DFT results

- HgZnCuBSe4 (I-4): WC (remark: doubtful: it includes the strain energy of another functional's geometry) formation energy per atom -0.28 eV per atom
- W3MoO12 (Pmmm), -0.8% biaxial strain in the (010) plane: vdW-DF calculated band gap 0.26 eV
- Cd2SeTe (P-4m2), ε_[100] = +1%, uniaxial: Stillinger-Weber (force field) lowest optical phonon frequency at Γ (imaginary shown as negative) 87.93 cm⁻¹
- Be2STe (Pmc21): HSE06 calculated band gap 2.95 eV
- Fe3Ta2Zr (P4/mmm), (001) in-plane biaxial strain of +2.4%, no out-of-plane cell relaxation: SCAN total magnetic moment per atom 0.39 μB per atom
- PtTaSSe3 (P3m1): HSE06+D3(BJ) density of electronic states g(E) within roughly 0.2 eV on either side of the Fermi level 0.297 states/eV per atom
- Ir4Sb4SeS3 (R3): HSE06 electron effective mass 0.92 mₑ
- MoLaN3 (P2_1/m), (001) plane strained biaxially by +1%: GAM V/N 17.4 Å³ per atom
- Sn2Hf2S7Se (P3m1): HISS calculated band gap 1.73 eV
- Pt3Sc2Ca (P4/mmm): N12 density of electronic states g(E) within roughly 0.2 eV on either side of the Fermi level 0.554 states/eV per atom
- AgSbS2 (Pnma), (010) plane strained biaxially by +0.5%: HSE06 electron effective mass 0.36 mₑ
- CuInSeS (P1), P1 order with 58% unlike pairs: LDA calculated band gap 0.00 eV [expt.: CuInSeS (alloy, I-42d): band gap 1.2 eV]
- Hf2S3Te (P3m1): rev-vdW-DF2 (remark: without LO-TO splitting) highest phonon wavenumber at q = 0 (without LO–TO splitting) 317 cm⁻¹
- C38H52N2S2 (P-1): SCC-DFTB+LJ (tight binding) calculated band gap 2.12 eV
- Si24H56BiI9N4 (P-1): r2SCAN GH 1.60 GPa, isotropic Young's modulus in the Voigt–Reuss–Hill (VRH) scheme 4.12 GPa, Voigt-Reuss-Hill Poisson ratio ν_VRH 0.291, polycrystalline longitudinal sound velocity 1.696 km s⁻¹, transverse acoustic velocity vT in polycrystalline form 0.921 km s⁻¹
- LuGa2Al2 (I4/mmm): PBEsol (remark: without LO-TO splitting) highest phonon wavenumber at q = 0 (without LO–TO splitting) 314 cm⁻¹